Computed values

Ba2In7Sn [P-4m2], -1.5% uniaxial strain along [110]
functional: r2SCAN
V/N: 30.4 Å3/atom

NiCoZr2 [Amm2], -1% uniaxial strain along [001]
functional: r2SCAN
V/N: 16.2 Å3/atom

Na5H4F [R-3m], -1% biaxial strain in the (0001) plane
functional: vdW-DF
V/N: 14.0 Å3/atom

Ga5N3P2 [R3m], +1.5% biaxial strain in the (0001) plane
functional: SevenNet-l3i5 (machine-learned potential)
V/N: 15.4 Å3/atom

ordered Mg0.125Cd0.5Zn0.375S [P3m1]
functional: PBEsol
V/N: 22.4 Å3/atom

BAlN2 [Pca2_1], -1.5% biaxial strain in the (001) plane
functional: TPSS
V/N: 7.8 Å3/atom

cinnabar (HgS) [P3221]
functional: rev-vdW-DF2
V/N: 24.3 Å3/atom
experiment: volume 23.55 Å³/atom (diffraction)

NbCs2O3F [I4mm]
functional: HSE06
V/N: 18.9 Å3/atom

Au5Pd [C2/m]
functional: PBEsol
V/N: 16.5 Å3/atom

ordered ZnSi0.75Ge0.25O3 [P-1], at 2.5 GPa
functional: PBEsol
V/N: 8.5 Å3/atom

Ti3HfC3Si [R3m]
functional: HSE06
V/N: 12.1 Å3/atom

Hg4SSe2Te [I-42m]
functional: r2SCAN
V/N: 30.1 Å3/atom

carbon dioxide [Pbcn], at 4 GPa
functional: HSE06+D3
V/N: 11.9 Å3/atom
experiment: CO2 (Pa-3) at ambient pressure: volume 14.82 Å³/atom (150 K, diffraction)

YDS [Fd-3m], +1% uniaxial strain along [110]
functional: r2SCAN
V/N: 10.2 Å3/atom
experiment: unstrained Y2Si2O7 (C2/m): volume 12.92 Å³/atom (280 K, diffraction)

AuNaI6 [P-1]
functional: PBEsol
V/N: 41.3 Å3/atom

Hf4C2AsS [P-6m2]
functional: revTPSS
V/N: 15.1 Å3/atom

AlCo6Mg5 [Immm]
functional: r2SCAN+rVV10
V/N: 14.2 Å3/atom

GeSi3 [Pmmn]
functional: r2SCAN
V/N: 20.7 Å3/atom

CaMg3La2Pt4 [C222]
functional: r2SCAN
V/N: 22.2 Å3/atom

PbAlZn4Y4 [P4/m], -2.4% biaxial strain in the (100) plane
functional: PBEsol
V/N: 21.1 Å3/atom

Pb2Sr3Ba3SbGe3 [C2], -1% biaxial strain in the (010) plane
functional: PBEsol
V/N: 33.0 Å3/atom

xenon [Fmmm]
functional: PET-OMat-S+D3(BJ) (machine-learned potential)
V/N: 68.2 Å3/atom

Sr3HfGeO7 [I4mm]
functional: MACE-MPA-0+D3(BJ) (machine-learned potential)
V/N: 13.6 Å3/atom

MnNiGe [P63/mmc]
functional: PBEsol
V/N: 12.0 Å3/atom

1T-niobium diselenide [P-3m1]
functional: rev-vdW-DF2
V/N: 21.5 Å3/atom
experiment: NbSe2 (P-6m2): volume 21.56 Å³/atom (diffraction)

TlCs2Cl5 [I4mm], -1.5% uniaxial strain along [110]
functional: PBEsol
V/N: 35.5 Å3/atom
experiment: unstrained TlCs2Cl5 (Pnma): volume 32.49 Å³/atom (diffraction)

Fe2RuOsP4 [Pm]
functional: MACE-MPA-0 (machine-learned potential)
V/N: 12.4 Å3/atom

ThK4O4 [C2/m]
functional: r2SCAN
V/N: 20.9 Å3/atom

AuCdF5 [P-1]
functional: r2SCAN
V/N: 16.1 Å3/atom

InAu6Sr2 [Fm-3m], at 2 GPa
functional: PBEsol
V/N: 22.6 Å3/atom

TiSi4C5 [R3m], -1% uniaxial strain along [1-100]
functional: PET-OMat-S (machine-learned potential)
V/N: 11.0 Å3/atom

FeNb8 [Fmmm], at 2 GPa
functional: MACE-MPA-0 (machine-learned potential)
V/N: 17.3 Å3/atom